Simulation summary

| compound | space group | method | remark | result | experiment |
|---|---|---|---|---|---|
| Pd₃Cd | Pm3̄m | BEEF-vdW | - | elastic constant C44 55.06 GPa; Poisson's ratio (Hill average) 0.381; longitudinal speed of sound in a polycrystal 3.904 km/s; transverse speed of sound in a polycrystal 1.713 km/s; elastic Debye temperature 224.5 K | - |
| ZrPt₅Ag₂ | I4/mmm | MACE-MPA-0 (machine-learned potential) | - | elastic constant C44 68.69 GPa; Poisson's ratio (Hill average) 0.329; longitudinal speed of sound in a polycrystal 3.830 km/s; transverse speed of sound in a polycrystal 1.932 km/s; elastic Debye temperature 252.2 K | - |
| carbon dioxide (CO₂) | R3̄m | SevenNet-0+D3(BJ) (machine-learned potential) | - | elastic constant C44 3.67 GPa; Poisson's ratio (Hill average) 0.304 | CO2 (Pa-3): Poisson's ratio = 0.26 (80 K) |
| WNi₇ | I4/mmm | MACE-MPA-0 (machine-learned potential) | - | elastic constant C44 124.7 GPa; Poisson's ratio (Hill average) 0.303; longitudinal speed of sound in a polycrystal 5.580 km/s; transverse speed of sound in a polycrystal 2.968 km/s; elastic Debye temperature 437.8 K | - |
| TaMnGa | I4mm | MACE-MPA-0 (machine-learned potential) | doubtful: it relaxed to a cell whose proportions differ from the given one's by over 8% | elastic constant C44 70.18 GPa; Poisson's ratio (Hill average) 0.342; longitudinal speed of sound in a polycrystal 3.997 km/s; transverse speed of sound in a polycrystal 1.957 km/s; elastic Debye temperature 268.8 K | - |
| Hg2CdSeTe2 | P3m1 | PET-OMat-S (machine-learned potential) | - | elastic constant C44 12.83 GPa; Poisson's ratio (Hill average) 0.324; longitudinal speed of sound in a polycrystal 2.869 km/s; transverse speed of sound in a polycrystal 1.463 km/s; elastic Debye temperature 149.9 K | - |
| CrNb₂CN₂ | P3̄m1 | MACE-MPA-0 (machine-learned potential) | - | elastic constant C44 135.5 GPa; Poisson's ratio (Hill average) 0.296; longitudinal speed of sound in a polycrystal 7.274 km/s; transverse speed of sound in a polycrystal 3.914 km/s; elastic Debye temperature 600.3 K | - |
| Nb₃Mn | P4/nmm | PET-OMat-S (machine-learned potential) | not the ground state | elastic constant C44 0.47 GPa; Poisson's ratio (Hill average) 0.469 | - |
| Ba₆CaAu | I4/mmm | PET-MAD-S 1.6 (machine-learned potential) | - | elastic constant C44 4.60 GPa; Poisson's ratio (Hill average) 0.343 | - |
| Zr₄N₅ | I4/m | PET-OMAD-S (machine-learned potential) | - | elastic constant C44 131.6 GPa; Poisson's ratio (Hill average) 0.230; longitudinal speed of sound in a polycrystal 7.803 km/s; transverse speed of sound in a polycrystal 4.622 km/s; elastic Debye temperature 651.6 K | - |
| Nb₃W₄Mo | P4/mmm | PET-OMat-S (machine-learned potential) | - | elastic constant C44 64.67 GPa; Poisson's ratio (Hill average) 0.351; longitudinal speed of sound in a polycrystal 5.016 km/s; transverse speed of sound in a polycrystal 2.400 km/s; elastic Debye temperature 313.6 K | - |
| P2Se3 | P-3m1 | PBEsol+D3(BJ) | - | elastic constant C44 17.90 GPa; Poisson's ratio (Hill average) 0.282 | - |
| Cu3AgIn5 | I-4m2 | PET-OMat-S (machine-learned potential) | - | elastic constant C44 16.93 GPa; Poisson's ratio (Hill average) 0.353; longitudinal speed of sound in a polycrystal 3.292 km/s; transverse speed of sound in a polycrystal 1.569 km/s; elastic Debye temperature 190.6 K | - |
| CuAl₄MnSe₈ | R3m | PET-OMat-S (machine-learned potential) | - | elastic constant C44 23.89 GPa; Poisson's ratio (Hill average) 0.319; longitudinal speed of sound in a polycrystal 4.756 km/s; transverse speed of sound in a polycrystal 2.451 km/s; elastic Debye temperature 294.4 K | - |
| bismuth (Bi) | I4/mmm | PET-MAD-S 1.6 (machine-learned potential) | - | elastic constant C44 20.13 GPa; Poisson's ratio (Hill average) 0.409; longitudinal speed of sound in a polycrystal 2.518 km/s; transverse speed of sound in a polycrystal 0.988 km/s; elastic Debye temperature 106.2 K | Bi (R-3m): Poisson's ratio = 0.33 (isotropic), longitudinal speed of sound = 2186 m/s, transverse speed of sound = 1.1 km/s (293 K, isotropic solid); Bi (phase not stated): Debye temperature = 120 K (calorimetric, Debye fit near T/theta = 0.3) |
| BaCdBiF | P4/nmm | PET-MAD-S 1.6 (machine-learned potential) | - | elastic constant C44 19.81 GPa; Poisson's ratio (Hill average) 0.293; longitudinal speed of sound in a polycrystal 2.815 km/s; transverse speed of sound in a polycrystal 1.523 km/s; elastic Debye temperature 168.7 K | - |
| Mg₂ScZn | I4/mmm | PET-OMat-S (machine-learned potential) | - | elastic constant C44 46.27 GPa; Poisson's ratio (Hill average) 0.240; longitudinal speed of sound in a polycrystal 5.296 km/s; transverse speed of sound in a polycrystal 3.097 km/s; elastic Debye temperature 373.2 K | - |
| CoPd₃Ni₄ | P4/mmm | EAM (force field) | - | elastic constant C44 80.28 GPa; Poisson's ratio (Hill average) 0.350; longitudinal speed of sound in a polycrystal 4.686 km/s; transverse speed of sound in a polycrystal 2.248 km/s; elastic Debye temperature 323.2 K | - |
| Ti₂Co₃Al | R3̄m | SevenNet-l3i5 (machine-learned potential) | - | elastic constant C44 45.09 GPa; Poisson's ratio (Hill average) 0.356; longitudinal speed of sound in a polycrystal 6.463 km/s; transverse speed of sound in a polycrystal 3.057 km/s; elastic Debye temperature 437.1 K | - |
| TiGaBr₆ | R3̄ | SevenNet-l3i5 (machine-learned potential) | - | elastic constant C44 15.24 GPa; Poisson's ratio (Hill average) 0.230; longitudinal speed of sound in a polycrystal 2.924 km/s; transverse speed of sound in a polycrystal 1.732 km/s; elastic Debye temperature 187.3 K | - |
| Ni₂Pt | P3̄m1 | PET-OMat-S (machine-learned potential) | - | elastic constant C44 82.83 GPa; Poisson's ratio (Hill average) 0.308; longitudinal speed of sound in a polycrystal 5.004 km/s; transverse speed of sound in a polycrystal 2.637 km/s; elastic Debye temperature 376.2 K | - |
| Ti2FeIr | P4/mmm | SevenNet-l3i5 (machine-learned potential) | - | elastic constant C44 51.77 GPa; Poisson's ratio (Hill average) 0.387; longitudinal speed of sound in a polycrystal 5.296 km/s; transverse speed of sound in a polycrystal 2.276 km/s; elastic Debye temperature 317.1 K | - |
| Li2CuBiS4 | I-42m | MACE-MPA-0 (machine-learned potential) | - | elastic constant C44 18.03 GPa; Poisson's ratio (Hill average) 0.358; longitudinal speed of sound in a polycrystal 3.752 km/s; transverse speed of sound in a polycrystal 1.765 km/s; elastic Debye temperature 211.9 K | - |
| Sc3Ni2Ag | P4/mmm | MACE-MPA-0 (machine-learned potential) | - | elastic constant C44 40.42 GPa; Poisson's ratio (Hill average) 0.312; longitudinal speed of sound in a polycrystal 5.090 km/s; transverse speed of sound in a polycrystal 2.662 km/s; elastic Debye temperature 342.3 K | - |